| crystal | symmetry | case | theory | result | lab value |
|---|---|---|---|---|---|
| GeSb3Te6 | P21/m | - | r2SCAN+rVV10 | ρλ along the worst axis 143 ×10⁻¹⁶ Ω m² | - |
| LiScTeSe | P3m1 | - | HSE06 | computed min. direct gap 2.36 eV; computed electronic band gap E_g with SOC included 1.53 eV; computed direct band gap with SOC 2.06 eV | - |
| monoclinic MgMnO5P | Cc, #9 | - | r2SCAN+U | absolute value of eQV_zz/h at the manganese nucleus 21.7 MHz; frequency of the uppermost Mn NQR line 6.14 MHz; V_zz(P) 1.36 ×10²¹ V/m²; asymmetry parameter of the electric field gradient at P 0.26 | - |
| YNi2Sn | Pmma | - | r2SCAN | 4d orbital population per Y atom (occupied states) 2.2; occupied Y 4d band centre relative to E_F -2.59 eV; 3d orbital population per Ni atom (occupied states) 8.9; occupied Ni 3d band centre relative to E_F -1.91 eV; 5s orbital population per Sn atom (occupied states) 1.4; occupied Sn 5s band centre relative to E_F -7.98 eV | - |
| orthorhombic Ga4IrRhSr2 | Amm2, #38 | - | r2SCAN | 450 nm reflectance 39 %; 550 nm reflectance 56 %; 633 nm reflectance 64 %; 650 nm reflectance 65 % | - |
| tetragonal GaAg2CaS4 | I-42m, #121 | - | r2SCAN | E_form -0.9 eV per atom | - |
| monoclinic C10H6Br2Cl2CuI2N2 | C2/c, #15 | - | r2SCAN+rVV10 | average Bader volume of Cl 31.9 Å^3 | - |
| monoclinic InPt2Mg3Ca2 | Cm, #8 | - | r2SCAN | ρλ along the worst axis 29.7 ×10⁻¹⁶ Ω m² | - |
| Ca3WN3 | P63/m | - | r2SCAN | total DOS at the Fermi energy calculated with SOC 0.28 per eV per atom; binding energy per atom relative to free atoms (SOC included) 5.06 eV per atom | - |
| monoclinic Sn4Zn2Ba3 | C2/m, #12 | - | r2SCAN | elastic constant C44 27.9 GPa; elastic constant C55 26.7 GPa; elastic constant C66 32.6 GPa; elastic constant C15 -4.0 GPa; elastic constant C25 -4.0 GPa; elastic constant C35 -8.8 GPa | - |
| orthorhombic Cu3SiS4 | Pmn21, #31 | - | r2SCAN | Im ε_inter at ħω = 0.5 eV 20; Im ε_inter at ħω = 0.75 eV 8.4; Im ε_inter at ħω = 1 eV 3.8; Im ε_inter at ħω = 1.25 eV 1.3; Im ε_inter at ħω = 1.5 eV 0.88; Im ε_inter at ħω = 2 eV 0.65 | - |
| rhombohedral GaYK2Cl6 | R3, #146 | - | r2SCAN+rVV10 | electron density-of-states effective mass 3.2 m_0; effective density of states in the conduction band at 300 K 1.5e+20 per cm³; energy separation to the next conduction band 0.20 eV; hole effective mass m_h* 1.6 m_0; m_dh* 1.8 m_0; N_v at 300 K 6.2e+19 per cm³ | - |
| monoclinic MoVNaO6 | Cm, #8 | - | r2SCAN | electron density-of-states effective mass 22 m_0; effective density of states in the conduction band at 300 K 2.5e+21 per cm³; energy separation to the next conduction band 0.23 eV; hole effective mass m_h* 6.6 m_0; m_dh* 10 m_0; N_v at 300 K 8e+20 per cm³ | - |
| Ti3PdC | Cmcm | - | r2SCAN | rigidity modulus 68.8 GPa; Young's modulus 182 GPa; Poisson's ratio 0.32; D_calc 6.15 g cm⁻³; bulk modulus −V(∂P/∂V) 167 GPa; A_U 0.36 | - |
| monoclinic ScB3O6 | C2, #5 | - | r2SCAN | bulk modulus −V(∂P/∂V) 57.5 GPa | - |
| tetragonal SnCaS2F | P4/nmm, #129 | - | r2SCAN+rVV10 | average QTAIM charge of Ca 1.62 e; average QTAIM charge of Sn 1.32 e; average QTAIM charge of S -1.05 e; average QTAIM charge of F -0.84 e | - |
| rhombohedral NpIn2CsI6 | R3, #146 | 237Np Mössbauer effect | r2SCAN | isomer shift at Np nuclei (NpAl2 standard) 29 mm/s | - |
| triclinic RuAg2CsBr8 | P-1, #2 | - | r2SCAN+rVV10 | average QTAIM charge of Cs 0.87 e; average QTAIM charge of Ag 0.54 e; average QTAIM charge of Ru 1.08 e; average QTAIM charge of Br -0.38 e | - |
| orthorhombic NbTlB2O6 | Pna21, #33 | - | HSE06 | computed min. direct gap 4.89 eV; computed electronic band gap E_g with SOC included 4.69 eV; computed direct band gap with SOC 4.77 eV | - |
| monoclinic Al8Mo2W | C2/m, #12 | - | r2SCAN | minimum Mo–Al interatomic distance 2.54 Å; minimum W–Al interatomic distance 2.64 Å; shortest Al–Al bond length 2.65 Å | - |
| monoclinic scandium vanadate | C2/m, #12 | - | HSE06 | computed min. direct gap 3.96 eV; computed electronic band gap E_g with SOC included 3.83 eV | ScVO4 (I41/amd): optical gap 3.49 eV (77 K, lowest band of the luminescence excitation spectrum) |
| tetragonal Ga5La | I4/mmm, #139 | - | r2SCAN | 450 nm reflectance 60 %; 550 nm reflectance 60 %; 633 nm reflectance 63 %; 650 nm reflectance 63 % | - |
| monoclinic VLi5O4F | Cc, #9 | - | r2SCAN+U | local magnetic moment on V 0.72 Bohr magnetons | - |
| cubic Zn23Y6P | Fm-3m, #225 | - | r2SCAN | 4d orbital population per Y atom (occupied states) 2.9; occupied Y 4d band centre relative to E_F -2.24 eV; 3d orbital population per Zn atom (occupied states) 10; occupied Zn 3d band centre relative to E_F -7.61 eV; 3p orbital population per P atom (occupied states) 3.9; occupied P 3p band centre relative to E_F -3.06 eV | - |